Simulation summary

With PET-OMat-S (machine-learned potential), we obtain for ScPtGe in Pnma a volume per atom of 17.7 Å3/atom.

Calculations on MgScPd4Sn2 in R-3m with PET-OMat-S (machine-learned potential) yield a volume per atom of 17.6 Å3/atom.

With r²SCAN+rVV10, we obtain for Ba₂La₂CoTe₂O₁₂ in R3̄ a volume per atom of 13.5 Å3/atom.

Calculations on La2Pd3Pt9Sb2 in I4/mmm with PET-MAD-S 1.6 (machine-learned potential) yield a volume per atom of 17.6 Å3/atom.

Calculations on PdPS in Pbcn with r²SCAN+D3(BJ) yield a volume per atom of 18.0 Å3/atom.

With PET-OMat-S (machine-learned potential), we obtain for LaPtSiGe in Amm2 a volume per atom of 20.6 Å3/atom.

Calculations on Fr8Pd4Sb3As in Imm2 with r2SCAN meta-GGA yield a volume per atom of 42.7 Å3/atom.

Calculations on CaPtAl₃ in Fmm2 with GGA-PBEsol yield a volume per atom of 19.4 Å3/atom.

With r2SCAN meta-GGA, we obtain for Zr₂TiPd₃GeSi₂ in Imm2 a volume per atom of 18.2 Å3/atom.

With HSE12s, we obtain for LaIrPd in Imma a volume per atom of 19.2 Å3/atom.

With r²SCAN+rVV10, we obtain for Mo₈C₃P in P422 a volume per atom of 12.3 Å3/atom.

With r²SCAN+D3(BJ), we obtain for Bi₆Se₂S₄Te₃ in Cm a volume per atom of 29.6 Å3/atom.

With MACE-MPA-0 (machine-learned potential), we obtain for Ag₃Cu₄ in I4/mmm a volume per atom of 14.6 Å3/atom.

With MACE-MPA-0 (machine-learned potential), we obtain for YNiAlGa in Cmc2₁ a volume per atom of 17.6 Å3/atom.

Calculations on K₂Cd₂STeSe in Cm with SevenNet-l3i5 (machine-learned potential) yield a volume per atom of 33.2 Å3/atom.

With r2SCAN meta-GGA, we obtain for Pd₄Au₃In₂ in C2/m a volume per atom of 16.8 Å3/atom.

Calculations on Ge2AlTaO6 in R3 with rev-vdW-DF2 yield a volume per atom of 14.2 Å3/atom.

With SevenNet-l3i5 (machine-learned potential), we obtain for NbNiAs in Pnma a volume per atom of 14.4 Å3/atom.

Calculations on ordered Ba₁.₅Sr₀.₅SnO₄ in Cm with r2SCAN meta-GGA yield a volume per atom of 16.1 Å3/atom.

Calculations on ordered Ta₁.₅Nb₀.₅MnRu₃ in I4mm with MACE-MPA-0 (machine-learned potential) yield a volume per atom of 15.3 Å3/atom.

With GGA-PBEsol, we obtain for ZrGe₂ in P6₂22 a volume per atom of 17.6 Å3/atom. Experimentally, ZrGe2 (Cmcm) has a volume of 17.78 Å³/atom (diffraction).

Calculations on W in Im-3m with SevenNet-0 (machine-learned potential) yield a volume per atom of 16.2 Å3/atom. Measurements on W (Im-3m) find a volume of 15.85 Å³/atom (diffraction).

Calculations on Ta₁₀W in C2/m with EAM (force field) yield a volume per atom of 17.8 Å3/atom.

With DFT-LDA, we obtain for Ni₃GeTe₂ in P6₃/mmc a volume per atom of 17.3 Å3/atom.

Calculations on Ba2Y2TeSe3H2 in Fmmm with PET-OMAD-S (machine-learned potential) yield a volume per atom of 26.8 Å3/atom.

With GGA-PBEsol, we obtain for D022 VAl₃ a volume per atom of 14.4 Å3/atom.

With MACE-MPA-0 (machine-learned potential), we obtain for Al₂Ge₂O₇ in C2/c a volume per atom of 11.9 Å3/atom. Measurements on it find a volume of 11.39 Å³/atom (diffraction).

Calculations on Na₂ZnTiSSe₃ in Cm with HSE06 hybrid DFT yield a volume per atom of 24.5 Å3/atom.

With r²SCAN+D3(BJ), we obtain for SiTe₂ in Ibam a volume per atom of 34.7 Å3/atom.

Calculations on CaBiTe2Br in C2/m with PET-OMat-S+D3(BJ) (machine-learned potential) yield a volume per atom of 34.8 Å3/atom.

Calculations on ordered PdGeSe₀.₇₅S₀.₂₅ in P1 with GGA-PBEsol yield a volume per atom of 17.9 Å3/atom.

Calculations on ordered YPTe₀.₅Se₀.₅ in P1̄ with GGA-PBEsol yield a volume per atom of 21.8 Å3/atom.